DFT results

Calculations on CoVSi in F-43m with PBEsol (remark: without LO-TO splitting) yield a top zone-centre optical mode of 373 cm⁻¹.
With PBEsol, we obtain for ZnCu2Ge in Fm-3m (remark: without LO-TO splitting) a top zone-centre optical mode of 164 cm⁻¹.
With SevenNet-0 (machine-learned potential), we obtain for Ni2TiB in Fm-3m (remark: without LO-TO splitting) a top zone-centre optical mode of 265 cm⁻¹.
With PBEsol, we obtain for In2Sn in Fm-3m (remark: without LO-TO splitting) a top zone-centre optical mode of 106 cm⁻¹.
Calculations on Ti2CO in R-3m with r²SCAN (remark: without LO-TO splitting) yield a top zone-centre optical mode of 688 cm⁻¹.
With PET-OMAD-S (machine-learned potential), we obtain for Pb2SnS2Se in I4/mmm (remark: without LO-TO splitting) a top zone-centre optical mode of 171 cm⁻¹.
Calculations on Ga3P2Sb in Imm2 with PBEsol (remark: without LO-TO splitting) yield a top zone-centre optical mode of 362 cm⁻¹. In the lab, Ga3P2Sb (alloy, F-43m) shows a highest zone-centre phonon of 335 cm⁻¹ (film, Raman scattering).
Calculations on NiCu2Al in P2/m with PET-OMAD-S (machine-learned potential) (remark: without LO-TO splitting) yield a top zone-centre optical mode of 336 cm⁻¹.
With PBEsol, we obtain for CsCl-type ZnY (-1.5% [001] uniaxial strain) (remark: without LO-TO splitting) a top zone-centre optical mode of 149 cm⁻¹.
With PET-MAD-S 1.6 (machine-learned potential), we obtain for hexagonal Na3P in P63/mmc ((0001) plane strained biaxially by +2%) (remark: without LO-TO splitting) a top zone-centre optical mode of 234 cm⁻¹.
Calculations on ZnIn2 in Fm-3m with WC (remark: without LO-TO splitting) yield a top zone-centre optical mode of 137 cm⁻¹.
Calculations on AlScP2 in P-4m2 with PET-MAD-S 1.6 (machine-learned potential) (remark: without LO-TO splitting) yield a top zone-centre optical mode of 392 cm⁻¹.
Calculations on rock-salt AgCl in Fm-3m (at 6 GPa) with LDA (remark: without LO-TO splitting) yield a top zone-centre optical mode of 165 cm⁻¹. In the lab, AgCl (Fm-3m) at ambient pressure shows a highest zone-centre phonon of 105 cm⁻¹ (290 K, far-infrared reflection).
Calculations on fluorite CaF2 with r2SCAN+rVV10 (remark: without LO-TO splitting) yield a top zone-centre optical mode of 341 cm⁻¹. In the lab, CaF2 (Fm-3m) shows a highest zone-centre phonon of 323 cm⁻¹ (fluorite, single crystal, 300 K, Raman spectroscopy).
With PET-MAD-S 1.6 (machine-learned potential), we obtain for In2CuAu in P-3m1 (remark: without LO-TO splitting) a top zone-centre optical mode of 199 cm⁻¹.
Calculations on ZnHgSTe in R3m with PBEsol (remark: without LO-TO splitting) yield a top zone-centre optical mode of 291 cm⁻¹.
With PET-OMAD-S (machine-learned potential), we obtain for TiN (at 7.5 GPa) (remark: without LO-TO splitting) a top zone-centre optical mode of 555 cm⁻¹.
Calculations on Al2Zr4CN in P-3m1 with PBEsol (remark: without LO-TO splitting) yield a top zone-centre optical mode of 587 cm⁻¹.
Calculations on alpha-CsCl with PBEsol (remark: without LO-TO splitting) yield a top zone-centre optical mode of 93 cm⁻¹. Experiment gives CsCl (Pm-3m) a highest zone-centre phonon of 101 cm⁻¹ (film, far-infrared transmission).
Calculations on gamma AlTi (at 15 GPa) with MACE-MPA-0 (machine-learned potential) (remark: without LO-TO splitting) yield a top zone-centre optical mode of 348 cm⁻¹.
With PBEsol, we obtain for VTaN in P4/nmm (remark: without LO-TO splitting) a top zone-centre optical mode of 567 cm⁻¹.
Calculations on NaCl (at 2 GPa) with PET-OMAD-S (machine-learned potential) (remark: without LO-TO splitting) yield a top zone-centre optical mode of 195 cm⁻¹. Experiment gives NaCl (Fm-3m) a highest zone-centre phonon of 164 cm⁻¹ (film, far-infrared transmission).
With EAM (force field), we obtain for W2TaTi in P4/mmm (remark: without LO-TO splitting) a top zone-centre optical mode of 273 cm⁻¹.
With MACE-MPA-0 (machine-learned potential), we obtain for Cu2MoTi in P4mm (remark: without LO-TO splitting) a top zone-centre optical mode of 255 cm⁻¹.